| Formula | Symmetry | System | Functional | Remark | Computed energy gap [eV] | experimental value |
|---|---|---|---|---|---|---|
| tetragonal MgAg₂SnSe₄ (magnesium silver tin selenide) | I4̄ | - | r2SCAN0 | - | 2.0 | - |
| CdBe7S5Se3 | P3m1 | +0.5% biaxial strain in the (0001) plane | hybrid DFT (HSE06) | - | 2.9 | - |
| tetragonal MoPtO₄ (molybdenum platinum oxide) | I4₁md | - | hybrid DFT (HSE06) | doubtful | 0.7 | - |
| trigonal La₃YS₆ (lanthanum yttrium sulfide) | P3m1 | -1.5% biaxial strain in the (11-20) plane, other dimensions held | r2SCAN50 | - | 5.4 | - |
| AuInTe2 | I-42d | - | MS2 | - | 0.0 | - |
| hexagonal B₂Cl₃I₃ | P6̄ | at 1.5 GPa | DD-PBE0 | - | 4.6 | - |
| CsKPdGe2 | P-6m2 | -1% biaxial strain in the (10-10) plane | hybrid DFT (HSE06) | - | 0.8 | - |
| BaLa2ZnS5 | I4/mcm | - | hybrid DFT (HSE06) | - | 2.3 | - |
| Hg7S2Se2Te3 | R3m | - | hybrid DFT (HSE06) | - | 0.0 | - |
| hexagonal AgCuGa₂O₄ (silver copper gallium oxide) | P6̄m2 | at 4.5 GPa | RS-DDH | - | 2.1 | - |
| kesterite Ag₂ZnSiS₄ | - | -0.8% uniaxial strain along [110] | DFT (LDA) | - | 1.4 | unstrained Ag2ZnSiS4 (Pc): optical gap 3.28 eV (at an unstated temperature, by diffuse reflectance spectroscopy) |
| rhombohedral CaY₂SnO₆ (calcium yttrium tin oxide) | R3 | - | optB86b-vdW | - | 3.7 | - |
| monoclinic LiCuIn₂Te₃Se | Cm | - | SCAN | - | 0.5 | - |
| tetragonal InHCl | I4/mmm | at 2 GPa | DFT (LDA) | - | 2.1 | - |
| monoclinic PdCuO₂ (palladium copper oxide) | C2/m | - | hybrid DFT (HSE06) | - | 1.0 | - |
| W2B | I4/mcm | +4.5% uniaxial strain along [100] | DFT (r2SCAN) | - | 0.0 | unstrained W2B (I4/mcm): band gap 0 eV (a metal, no gap) |